First-principles data

Formula, Space group, Case, Theory, Result, experiment
PbS, Pnma, -, "a learned potential, harmonic, on a structure that the potential relaxed and DFT didn't", "lowest optical phonon at Γ (negative if imaginary) by a learned potential 23 cm⁻¹; highest phonon at Γ without the LO shift by a learned potential 269 cm⁻¹; lowest phonon among the waves that double the cell (negative if imaginary) by a learned potential 16 cm⁻¹; most imaginary phonon (negative, or 0 if there is none) by a learned potential 0 cm⁻¹; top of the phonon spectrum by a learned potential 269 cm⁻¹; mean phonon frequency by a learned potential 131 cm⁻¹", PbS (Fm-3m): highest zone-centre phonon 65 cm⁻¹ (at 300 K)
AgTeS, #198, -, "PET-MAD, harmonic (on a structure that the potential relaxed and DFT didn't)", "lowest optical phonon at Γ (negative if imaginary) by a learned potential 47 cm⁻¹; highest phonon at Γ without the LO shift by a learned potential 351 cm⁻¹; lowest phonon among the waves that double the cell (negative if imaginary) by a learned potential 34 cm⁻¹; most imaginary phonon (negative, or 0 if there is none) by a learned potential 0 cm⁻¹; top of the phonon spectrum by a learned potential 351 cm⁻¹; mean phonon frequency by a learned potential 131 cm⁻¹", -
NaRb3Si2O6, #7, -, "a learned potential, harmonic, on a structure that the potential relaxed and DFT didn't", "lowest optical phonon at Γ (negative if imaginary) by a learned potential -34 cm⁻¹; highest phonon at Γ without the LO shift by a learned potential 1101 cm⁻¹; lowest phonon among the waves that double the cell (negative if imaginary) by a learned potential -47 cm⁻¹; most imaginary phonon (negative, or 0 if there is none) by a learned potential -47 cm⁻¹; top of the phonon spectrum by a learned potential 1106 cm⁻¹", -
Al23Y22B18, #164, -, "a learned potential, harmonic, on a structure that the potential relaxed and DFT didn't", "lowest optical phonon at Γ (negative if imaginary) by a learned potential 28 cm⁻¹; highest phonon at Γ without the LO shift by a learned potential 712 cm⁻¹; lowest phonon among the waves that double the cell (negative if imaginary) by a learned potential 15 cm⁻¹; most imaginary phonon (negative, or 0 if there is none) by a learned potential 0 cm⁻¹; top of the phonon spectrum by a learned potential 712 cm⁻¹; mean phonon frequency by a learned potential 289 cm⁻¹", -
AlReGe, #107, element: Ge, "a learned potential, harmonic, on a structure that the potential relaxed and DFT didn't", "lowest optical phonon at Γ (negative if imaginary) by a learned potential 187 cm⁻¹; highest phonon at Γ without the LO shift by a learned potential 396 cm⁻¹; lowest phonon among the waves that double the cell (negative if imaginary) by a learned potential 126 cm⁻¹; most imaginary phonon (negative, or 0 if there is none) by a learned potential 0 cm⁻¹; top of the phonon spectrum by a learned potential 409 cm⁻¹; mean phonon frequency by a learned potential 226 cm⁻¹", -
PtNaP, #198, element: P, "a learned potential, harmonic, on a structure that the potential relaxed and DFT didn't", "lowest optical phonon at Γ (negative if imaginary) by a learned potential 59 cm⁻¹; highest phonon at Γ without the LO shift by a learned potential 429 cm⁻¹; lowest phonon among the waves that double the cell (negative if imaginary) by a learned potential 39 cm⁻¹; most imaginary phonon (negative, or 0 if there is none) by a learned potential 0 cm⁻¹; top of the phonon spectrum by a learned potential 436 cm⁻¹; mean phonon frequency by a learned potential 185 cm⁻¹", -
TlRbP2Se6, #44, element: Tl, "a learned potential, harmonic, on a structure that the potential relaxed and DFT didn't", "lowest optical phonon at Γ (negative if imaginary) by a learned potential 25 cm⁻¹; highest phonon at Γ without the LO shift by a learned potential 511 cm⁻¹; lowest phonon among the waves that double the cell (negative if imaginary) by a learned potential 5 cm⁻¹; most imaginary phonon (negative, or 0 if there is none) by a learned potential 0 cm⁻¹; top of the phonon spectrum by a learned potential 523 cm⁻¹; mean phonon frequency by a learned potential 162 cm⁻¹", -
CrTiH3, #129, element: H, "PET-OMat, harmonic (on a structure that the potential relaxed and DFT didn't)", "lowest optical phonon at Γ (negative if imaginary) by a learned potential 129 cm⁻¹; highest phonon at Γ without the LO shift by a learned potential 1341 cm⁻¹; lowest phonon among the waves that double the cell (negative if imaginary) by a learned potential 65 cm⁻¹; most imaginary phonon (negative, or 0 if there is none) by a learned potential 0 cm⁻¹; top of the phonon spectrum by a learned potential 1368 cm⁻¹; mean phonon frequency by a learned potential 836 cm⁻¹", -
Pt2CdZn, P4/mmm, -, "PET-MAD, harmonic, on a structure that the potential relaxed and DFT didn't", "lowest optical phonon at Γ (negative if imaginary) by a learned potential 75 cm⁻¹; highest phonon at Γ without the LO shift by a learned potential 215 cm⁻¹; lowest phonon among the waves that double the cell (negative if imaginary) by a learned potential 42 cm⁻¹; most imaginary phonon (negative, or 0 if there is none) by a learned potential 0 cm⁻¹; top of the phonon spectrum by a learned potential 219 cm⁻¹; mean phonon frequency by a learned potential 125 cm⁻¹", -
ZnCd2K3Sb3, #189, -, "a learned potential, harmonic, on a structure that the potential relaxed and DFT didn't", "lowest optical phonon at Γ (negative if imaginary) by a learned potential 32 cm⁻¹; highest phonon at Γ without the LO shift by a learned potential 202 cm⁻¹; lowest phonon among the waves that double the cell (negative if imaginary) by a learned potential 25 cm⁻¹; most imaginary phonon (negative, or 0 if there is none) by a learned potential 0 cm⁻¹; top of the phonon spectrum by a learned potential 207 cm⁻¹; mean phonon frequency by a learned potential 104 cm⁻¹", -
In2Mg3N4, #164, -, "a learned potential, harmonic, on a structure that the potential relaxed and DFT didn't", "lowest optical phonon at Γ (negative if imaginary) by a learned potential 78 cm⁻¹; highest phonon at Γ without the LO shift by a learned potential 682 cm⁻¹; lowest phonon among the waves that double the cell (negative if imaginary) by a learned potential 46 cm⁻¹; most imaginary phonon (negative, or 0 if there is none) by a learned potential 0 cm⁻¹; top of the phonon spectrum by a learned potential 720 cm⁻¹; mean phonon frequency by a learned potential 349 cm⁻¹", -
Ir2ScGdH4, #38, element: H, "a learned potential, harmonic, on a structure that the potential relaxed and DFT didn't", "lowest optical phonon at Γ (negative if imaginary) by a learned potential 106 cm⁻¹; highest phonon at Γ without the LO shift by a learned potential 1880 cm⁻¹; lowest phonon among the waves that double the cell (negative if imaginary) by a learned potential 39 cm⁻¹; most imaginary phonon (negative, or 0 if there is none) by a learned potential 0 cm⁻¹; top of the phonon spectrum by a learned potential 1883 cm⁻¹; mean phonon frequency by a learned potential 681 cm⁻¹", -
MgCa4Li5As5, #160, -, "a learned potential, harmonic, on a structure that the potential relaxed and DFT didn't", "lowest optical phonon at Γ (negative if imaginary) by a learned potential 58 cm⁻¹; highest phonon at Γ without the LO shift by a learned potential 448 cm⁻¹; lowest phonon among the waves that double the cell (negative if imaginary) by a learned potential -30 cm⁻¹; most imaginary phonon (negative, or 0 if there is none) by a learned potential -30 cm⁻¹; top of the phonon spectrum by a learned potential 476 cm⁻¹", -
Cu3TlSe2, #164, element: Cu, "PET-OMAD, harmonic (on a structure that the potential relaxed and DFT didn't)", "lowest optical phonon at Γ (negative if imaginary) by a learned potential 38 cm⁻¹; highest phonon at Γ without the LO shift by a learned potential 337 cm⁻¹; lowest phonon among the waves that double the cell (negative if imaginary) by a learned potential 15 cm⁻¹; most imaginary phonon (negative, or 0 if there is none) by a learned potential 0 cm⁻¹; top of the phonon spectrum by a learned potential 341 cm⁻¹; mean phonon frequency by a learned potential 122 cm⁻¹", -
NiH, #131, element: H, "PET-OMat, harmonic (on a structure that the potential relaxed and DFT didn't)", "lowest optical phonon at Γ (negative if imaginary) by a learned potential 102 cm⁻¹; highest phonon at Γ without the LO shift by a learned potential 1527 cm⁻¹; lowest phonon among the waves that double the cell (negative if imaginary) by a learned potential 58 cm⁻¹; most imaginary phonon (negative, or 0 if there is none) by a learned potential 0 cm⁻¹; top of the phonon spectrum by a learned potential 1527 cm⁻¹; mean phonon frequency by a learned potential 669 cm⁻¹", -
LiBH4, #198, -, "a learned potential, harmonic, on a structure that the potential relaxed and DFT didn't", lowest optical phonon at Γ (negative if imaginary) by a learned potential -4 cm⁻¹; highest phonon at Γ without the LO shift by a learned potential 2502 cm⁻¹; lowest phonon among the waves that double the cell (negative if imaginary) by a learned potential 65 cm⁻¹; top of the phonon spectrum by a learned potential 2504 cm⁻¹, -